DFT results

At the DFT (LDA) level, InAgSSe [Cc] shows a calculated lowest direct band-gap energy E$_{dir}$ of 0.164 eV.

At the DFT-PBEsol level, strontium titanate [P4/mbm] (+0.8% biaxial strain in the (110) plane) shows an energy relative to the unstrained structure of 1.626 meV per atom and a direction-averaged in-plane stress σ$_{ip}$ (positive for tension) of 2.996 GPa.

At the DFT-r2SCAN level, CsPtNiF6 [Imma] shows a net magnetic moment μ of 0.19 Bohr magnetons per atom.

According to DFT-PBEsol, ordered Hf$_{0.2}$Ti$_{0.8}$N [R-3m] (-1% biaxial strain in the (0001) plane) has a length of lattice vector a of 2.995 angstrom, a length of lattice vector c of 37.14 angstrom, a D$_{calc}$ of 7.598 g/cm3, a ⟨d$_{NN}$⟩ of 2.118 angstrom, a d$_{min}$(Ti–first shell) of 2.105 angstrom and a maximum distance from Ti to its first-shell neighbors of 2.119 angstrom.

According to DFT-PBEsol, MgCaAsI [Pmm2] (+1.5% biaxial strain in the (001) plane, other dimensions held) has an energy relative to the unstrained structure of 2.669 meV per atom and a direction-averaged in-plane stress σ$_{ip}$ (positive for tension) of 0.843 GPa.

At the PW91 level, MoTaC$_{2}$ [P4/mmm] shows a calculated band gap of 0.00 eV.

At the DFT-PBEsol level, tetragonal barium titanate [P4mm] (+1% uniaxial strain along [100]) (remark: without LO-TO splitting) shows a top zone-centre optical mode of 514 cm^-1. Experimentally, unstrained BaTiO3 (tetragonal perovskite, P4mm) has a highest zone-centre phonon of 520 cm⁻¹ (powder, 300 K, Raman spectroscopy).

At the r²SCAN+D3(BJ)-ATM level, HfNbTi2O8 [Cmm2] shows a net magnetic moment μ of 0.08 Bohr magnetons per atom.

According to DFT (LDA), ordered Sn$_{0.375}$Si$_{0.625}$ [Cmm2] (-2% uniaxial strain along [100]) has a mean atomic volume of 23.7 Å³/atom.

According to DFT-PBEsol, PdPt5Ge3 [Amm2] (at 4 GPa) has a near-Fermi-level density of states (DOS, window half-width ≈ 0.2 eV) of 0.224 states/eV per atom.

At the SevenNet-0 (machine-learned potential) level, ordered InP$_{0.375}$As$_{0.25}$Sb$_{0.375}$ [Pm] (+3% biaxial strain in the (100) plane, other dimensions held) shows an energy relative to the unstrained structure of 14.78 meV per atom and a direction-averaged in-plane stress σ$_{ip}$ (positive for tension) of 2.405 GPa.

At the DFT-PBEsol level, AgCuBr2 [P3m1] shows a length of lattice vector a of 4.063 angstrom, a length of lattice vector c of 7.023 angstrom, a D$_{calc}$ of 5.477 g/cm3 and a ⟨d$_{NN}$⟩ of 2.477 angstrom.